Simulation summary

Task: estimate the AFQMC result for LiTlO in C2/m, no. 12.
Answer: energy of cohesion 3.466 eV per atom

Q: What does GGA-PBEsol give for ZnMnGe in P4/nmm, no. 129 (remark: not the ground state)?
A: The S-wave velocity of the polycrystalline material is 2.647 km s⁻¹ and the θD from the mean sound velocity is 364.9 K.

Q: What does HSE06+D3(BJ) give for PdTe₂Br₆ in P-1, no. 2 (at 6 gigapascals)?
A: The computed minimum vertical band gap is 1.710 eV and the harmonic average of the effective mass of holes over crystal directions is 0.555 m₀.

Q: What does r²SCAN give for La₃O₈ in P-62m, no. 189?
A: The D(E) averaged from about 0.4 eV below to about 0.4 eV above EF is 1.381 states/eV per atom, the elastic stiffness c11 is 71.41 GPa, the elastic stiffness c12 is 107.1 GPa, the elastic stiffness c13 is 7.96 GPa, the elastic stiffness c33 is 187.0 GPa and the elastic stiffness c44 is 2.17 GPa.

Task: estimate the PET-MAD-S 1.6+D3(BJ) (machine-learned potential) result for C₅FeO₅ in C2/c, no. 15 (at 3 gigapascals).
Answer: volume 13 Å^3/atom
Experimentally, C5FeO5 (C2/c) at ambient pressure has a volume of 16.01 Å³/atom (diffraction).

Task: estimate the GGA-PBEsol result for Ti3Mo2C2N3 in R3m (at 16 GPa).
Answer: volume 9 Å^3/atom

Q: What does r²SCAN give for CuAgCdSiSe₂Te₂ in C2, no. 5 (remark: doubtful)?
A: The harmonic average of the effective mass of holes over crystal directions is 0.244 m₀.

Q: What does GGA-PBEsol give for TiNi₄Au in F-43m, no. 216 (at 2.5 gigapascals)?
A: The D(E) averaged from about 0.2 eV below to about 0.2 eV above EF is 0.637 states/eV per atom.

Task: estimate the r²SCAN result for β-bismuth(III) oxide (+1% (001) biaxial strain, out-of-plane dimension fixed).
Answer: mean NN distance 2.122 Å, minimum first-shell distance around O 2.119 Å and longest O–neighbour distance in the first coordination sphere 2.368 Å

Task: estimate the HSE06+D3 result for C₄H₁₂Si in Pnma, no. 62 (at 2 gigapascals).
Answer: computed minimum vertical band gap 7.658 eV

Q: What does HSE give for potassium hexachlorocadmate in R-3c, no. 167 (+1.5% biaxial strain parallel to (0001))?
A: The computed minimum vertical band gap is 5.536 eV, the strain energy is 0.986 meV/atom and the average in-plane stress (tensile positive) is 0.465 GPa.

Task: estimate the r²SCAN result for Zr₈V in I4/mmm, no. 139 (-1.5% biaxial strain parallel to (001)).
Answer: a 10.95 Å, unit cell dimension c 3.276 Å, mass per unit volume 6.606 g/cc, mean NN distance 2.963 Å, minimum first-shell distance around Zr 2.890 Å and longest Zr–neighbour distance in the first coordination sphere 3.397 Å

Q: What does DFT-LDA give for VZrS2Se2 in P-3m1 (at 2 GPa)?
A: The magnetic moment per atom is 0.1 Bohr magnetons per atom.

Task: estimate the MACE-MPA-0 (machine-learned potential) result for ZnAl₄As₄S in R3m, no. 160 (remark: without LO-TO splitting).
Answer: ω_max(Γ) 407 cm-1

Task: estimate the GGA-PBEsol result for Mg₃Zn₄Si₂ in P-62m, no. 189.
Answer: volume 16 Å^3/atom

Q: What does r²SCAN give for CaAg₂ in Imma, no. 74?
A: The longest Ca–neighbour distance in the first coordination sphere is 4.048 Å.

Task: estimate the AM05 result for UPt₂Ge₂ in I4/mmm, no. 139.
Answer: magnetic moment per atom 0.0 Bohr magnetons per atom

Q: What does HSE give for MgSc₂GeO₆ in P-6m2, no. 187?
A: The computed electronic band gap is 3.1 eV.

Q: What does PET-OMat-S (machine-learned potential) give for WMoIrCu in Pmm2, no. 25?
A: The K0 is 257 GPa.

Q: What does r²SCAN give for La2PtAs2 in P63/mmc?
A: The formation enthalpy is -1.6 eV per atom.

Task: estimate the TPSS result for RuO2 in P42/mnm (+4.5% shear strain between [110] and [001]).
Answer: computed electronic band gap 0.0 eV
Measurements on unstrained RuO2 (rutile, P42/mnm) find a band gap of 0 eV (metallic, no gap).

Task: estimate the PET-OMAD-S (machine-learned potential) result for V₄GaB in P4/mcc, no. 124.
Answer: formation enthalpy -0.4 eV per atom

Q: What does rVV10 give for C₈H₁₀ClN₃O in P-1, no. 2 (at 1.5 gigapascals)?
A: The computed minimum vertical band gap is 2.626 eV.

Q: What does CHGNet 0.3.0+D3(BJ) (machine-learned potential) give for C₄H₁₁NO₂ in P2₁/c, no. 14?
A: The volume is 7 Å^3/atom.
Measurements on it find a volume of 7.95 Å³/atom (200 K, diffraction).

Q: What does DFT-LDA give for TaRu₂RhAl₂ in P4mm, no. 99 (remark: doubtful: it includes the strain energy of another functional's geometry)?
A: The formation enthalpy is -0.7 eV per atom.

Q: What does DFT-LDA give for half-Heusler TiCoAs in F-43m (remark: doubtful)?
A: The harmonic average of the effective mass of holes over crystal directions is 1.325 m₀.

Task: estimate the optB86b-vdW result for CaAuBi in P63mc (+3% biaxial strain in the (0001) plane, other dimensions held).
Answer: D(E) averaged from about 0.2 eV below to about 0.2 eV above EF 0.187 states/eV per atom, strain energy 21.17 meV/atom and average in-plane stress (tensile positive) 3.995 GPa

Q: What does MS2 give for Pb2SnHgS4 in P2/m (on the lattice of Pb2SnHgSe4)?
A: The D(E) averaged from about 0.2 eV below to about 0.2 eV above EF is 0.083 states/eV per atom.

Q: What does HISS give for HfN in P63/mmc (-2.25% uniaxial strain along [0001])?
A: The computed electronic band gap is 0.0 eV.
Experiment gives unstrained HfN (Fm-3m) a band gap of 0 eV (a metal, no gap).

Q: What does DFT-LDA give for Cr3Co in Pm-3n (-0.8% uniaxial strain along [001]) (remark: doubtful)?
A: The volume is 11 Å^3/atom.

Q: What does HSE give for MgSnSe₂ in C2/m, no. 12?
A: The computed electronic band gap is 0.6 eV.

Task: estimate the PET-OMAD-S (machine-learned potential) result for ZrTa₃C₄ in C2/m, no. 12.
Answer: arithmetic mean of the Voigt and Reuss shear moduli 156.3 GPa, Young's modulus (Voigt–Reuss–Hill average) 396.2 GPa, Poisson's ratio from the Hill-averaged bulk and shear moduli 0.267, longitudinal acoustic velocity (polycrystalline average) 6.268 km s⁻¹, S-wave velocity of the polycrystalline material 3.533 km s⁻¹ and θD from the mean sound velocity 521.3 K